Computed values

[r2SCAN] cubic NbMnRuIr (space group F4̄3m): V/N = 15.0 Å³ per atom
[GFN1-xTB (tight binding)] rhombohedral Ti₂Ge₅C₇ (space group R3m), -1.2% equibiaxial strain in (0001): V/N = 12.0 Å³ per atom
[rVV10] trigonal Sn₃S₂Se₄ (space group P3̄m1): V/N = 26.1 Å³ per atom
[vdW-DF3-opt1] Cu2O (space group Pn-3m): V/N = 12.7 Å³ per atom [measured: volume 12.96 Å³/atom (diffraction)]
[PBEsol+SOC] cubic ZrCu₂Sn (space group Fm3̄m): V/N = 16.1 Å³ per atom
[PBEsol] chalcopyrite magnesium silicon nitride (space group I4̄2d), +1% equibiaxial strain in (001): V/N = 10.7 Å³ per atom
[r2SCAN] tetragonal Rb₂Sc₂F₄Br₃Cl (space group I4mm), -1.5% equibiaxial strain in (001): V/N = 24.2 Å³ per atom
[r2SCAN] monoclinic Pb₂MgSnS₄ (space group P2/m): V/N = 23.9 Å³ per atom